Calculated properties

At the DFT-PBEsol level, a sheet of PtSSe (+1.6% biaxial strain in its plane) shows an energy relative to the unstrained cell of 5.379 meV/atom and a mean in-plane stress, positive in tension of 1.537 N/m.
At the DFT-PBE level, TaSiC2 in No. 156 shows a density of states within about 0.2 eV of the Fermi level of 0.268 states/eV per atom.
According to DFT-PBE, Pb3ZrTi2O9 in No. 99 (+2.25% biaxial strain in the (001) plane) has a volume of 14.0 Å³ per atom.
According to DFT-PBE, a sheet of Sn3Se5S (+2% biaxial strain in its plane) (remark: doubtful) has an electron affinity of 5.38 eV.
At the hybrid DFT (HSE06) level, CsCl-type TlBr in Pm-3m shows a theoretical band gap of 2.74 eV. Experimentally, it has a band gap of 2.68 eV.
At the DFT-PBE level, CoNi3Si8 in No. 65 (+3% biaxial strain in the (001) plane, other dimensions held) shows a mean distance to the nearest neighbour of 2.370 Å, a shortest distance from Co to its first shell of neighbours of 2.352 Å and a longest distance from Co to its first shell of neighbours of 2.367 Å.
At the PET-MAD-S 1.6+D3(BJ) (machine-learned potential) level, MoAsBr in No. 160 (remark: without LO-TO splitting) shows a top optical phonon of 316 cm⁻¹.
At the DFT (r2SCAN) level, α-Ti in P63/mmc (+0.8% biaxial strain in the (0001) plane) shows a density of states within about 0.2 eV of the Fermi level of 0.839 states/eV per atom and a mean Fermi velocity of 3.365 10⁵ m/s.
According to DFT (LDA), GeSi6 in No. 160 (+2% biaxial strain in the (0001) plane, other dimensions held) has a mean electron mass of 0.28 electron masses.
At the DFT-PBEsol level, RbGeBrI2 in No. 8 (+2.4% uniaxial strain along [001]) shows a mean electron mass of 0.24 electron masses.
According to DFT (r2SCAN), Pt4GeSi3 in Pm has a density of states within about 0.2 eV of the Fermi level of 0.232 states/eV per atom.
According to DFT-PBEsol, ordered GaAs0.8Sb0.2 in No. 8 (+1.5% uniaxial strain along [010]) has a volume of 24.3 Å³ per atom.
At the rev-vdW-DF2 level, W4S3Se5 in P3m1 (-2% biaxial strain in the (0001) plane) shows a volume of 19.0 Å³ per atom.
According to GFN1-xTB (tight binding), zincblende Si0.5Ge0.5 has a shear modulus (Hill average) of 39.20 GPa, a Young's modulus (Hill average) of 100.4 GPa and an energy relative to the Cm structure of 18.20 meV/atom.
According to DFT-PBEsol, ordered In0.75Ga0.25P in No. 215 has a density of 4.658 g/cm³, a mean distance to the nearest neighbour of 2.443 Å, a lattice constant a of 5.767 Å and a mean distance from the P site to its 4 nearest neighbours of 2.499 Å.
At the MACE-MPA-0 (machine-learned potential) level, CoInNi in No. 156 shows an energy of formation of 0.36 eV per atom.